| Formula | Symmetry | System | Functional | Cell volume per atom [Å³ per atom] | experiment |
|---|---|---|---|---|---|
| TeO<sub>2</sub> | Fdd2, No. 43 | - | vdW-DF-cx | 15.2 | TeO2 (P41212): volume 14.70 Å³/atom (diffraction) |
| GaAl3As2PSb | Cm | - | HSE12s | 23.6 | - |
| K<sub>2</sub>CaZrS<sub>4</sub> | P2/m, No. 10 | - | hybrid DFT (HSE06) | 24.9 | - |
| Fr<sub>2</sub>NaScBr<sub>2</sub>Cl<sub>4</sub> | I4/mmm, No. 139 | - | PET-MAD-S 1.6 (machine-learned potential) | 31.4 | - |
| InSnBi | F-43m | - | hybrid DFT (HSE06) | 33.7 | - |
| Au<sub>2</sub>AgZn | Cmmm, No. 65 | - | hybrid DFT (HSE06) | 16.8 | - |
| BaCuSn<sub>3</sub> | I4mm, No. 107 | - | optPBE-vdW | 28.0 | - |
| ε-CoSi | - | uniaxial [111] strain of +3% | HISS | 10.3 | - |